Calculated properties

Crystal & Symmetry & Case & Theory & Remark & Highest phonon wavenumber at q = 0 (without LO–TO splitting) [cm^-1] & experimental value \\
\hline
TaWNi₆ & P-6m2 & - & PET-OMat-S (machine-learned potential) & without LO-TO splitting & 261 & - \\
InAlBi₂ & P3m1 & - & PET-OMAD-S (machine-learned potential) & without LO-TO splitting & 259 & - \\
Pd₃NiGeSi₃ & Pm & - & PET-OMat-S (machine-learned potential) & without LO-TO splitting & 373 & - \\
TiOS & P3m1 & - & rev-vdW-DF2 & without LO-TO splitting & 477 & - \\
double perovskite Cs2CuBiCl6 & Fm-3m & at 2 GPa & SevenNet-l3i5 (machine-learned potential) & without LO-TO splitting & 268 & - \\
B1 PbSe & - & +2% uniaxial strain along [110] & rev-vdW-DF2 & without LO-TO splitting & 49 & unstrained PbSe (NaCl type, Fm-3m): zone-centre TO phonon 44 cm⁻¹ (77 K) \\
chalcopyrite CdSiAs₂ & - & +4.5% biaxial strain in the (001) plane & PBE+D3(BJ) & without LO-TO splitting & 378 & - \\
rutile SnO₂ & P4₂/mnm & -1% biaxial strain in the (110) plane & PBEsol & without LO-TO splitting & 758 & unstrained SnO2 (P42/mnm): highest zone-centre phonon 781 cm⁻¹ (Raman) \\
VFe3N & P4/mmm & - & PBEsol & doubtful; without LO-TO splitting & 657 & - \\
InAlAsSb & P3m1 & +1% uniaxial strain along [11-20], other dimensions held & PBEsol & without LO-TO splitting & 289 & - \\
Sc2InAlN4 & Cmmm & - & PET-OMat-S (machine-learned potential) & without LO-TO splitting & 643 & - \\
AlBN₂ & P3m1 & -3% biaxial strain in the (0001) plane & PBE & without LO-TO splitting & 1148 & - \\
wurtzite MgO & - & +2.4% uniaxial strain along [0001] & rigid-ion Morse (force field) & without LO-TO splitting & 612 & unstrained MgO (rocksalt, Fm-3m): highest zone-centre phonon 396 cm⁻¹ (single crystal, 300 K, infrared spectroscopic ellipsometry) \\
zinc-blende CdTe & F-43m & - & PET-MAD-S 1.6+D3(BJ) (machine-learned potential) & without LO-TO splitting & 138 & highest zone-centre phonon 141 cm⁻¹ (Raman scattering) \\
ZrN & Fm-3m & on the lattice of TiN & PBE & without LO-TO splitting & 712 & - \\
YAu₄In & F-43m & - & PET-OMat-S (machine-learned potential) & without LO-TO splitting & 202 & - \\
TaVN₂ & P-3m1 & - & MACE-MPA-0 (machine-learned potential) & without LO-TO splitting & 431 & - \\
Ca₃ZnO₄ & P4/mmm & - & SevenNet-l3i5 (machine-learned potential) & without LO-TO splitting & 562 & - \\
wurtzite InAs & P6₃mc & +2% uniaxial strain along [1-100], other dimensions held & PET-OMAD-S (machine-learned potential) & without LO-TO splitting & 203 & InAs (P63mc): highest zone-centre phonon 217.2 cm⁻¹ (nanostructure, 78 K, Raman scattering) \\
Ni₃AgIn₂ & I4mm & - & SevenNet-0 (machine-learned potential) & without LO-TO splitting & 208 & - \\
CdI2 & - & sheet, +3% biaxial strain in its plane & PBEsol+D3 & without LO-TO splitting & 151 & - \\
CdTiPAs & R3m & - & PET-MAD-S 1.6 (machine-learned potential) & without LO-TO splitting & 424 & - \\
Li2PbNAs & P4/mmm & +1% biaxial strain in the (001) plane, other dimensions held & MACE-MPA-0 (machine-learned potential) & without LO-TO splitting & 468 & - \\
B2 LiAu & - & - & PET-OMat-S (machine-learned potential) & without LO-TO splitting & 322 & - \\
Al₈Te₄Se₃S & P3m1 & - & PET-OMat-S+D3(BJ) (machine-learned potential) & without LO-TO splitting & 449 & - \\
Ga₃PO₇ & R3m & - & MACE-MPA-0 (machine-learned potential) & without LO-TO splitting & 1067 & - \\
Si3Ge5 & Pmm2 & -1.5% biaxial strain in the (100) plane & GFN1-xTB (tight binding) & without LO-TO splitting & 425 & - \\
CuAgCl₂ & P-4m2 & - & SevenNet-0+D3(BJ) (machine-learned potential) & without LO-TO splitting & 235 & - \\
SnGeTiSiO₈ & Imm2 & - & SevenNet-l3i5 (machine-learned potential) & without LO-TO splitting & 788 & - \\
GaAl₂P₂N & Imm2 & - & vdW-DF & without LO-TO splitting & 503 & - \\
Ga₄NP₃ & P-4m2 & +4.5% shear strain between [100] and [001] & r2SCAN & without LO-TO splitting & 484 & - \\
rock-salt HfC & Fm-3m & - & PBEsol & without LO-TO splitting & 452 & - \\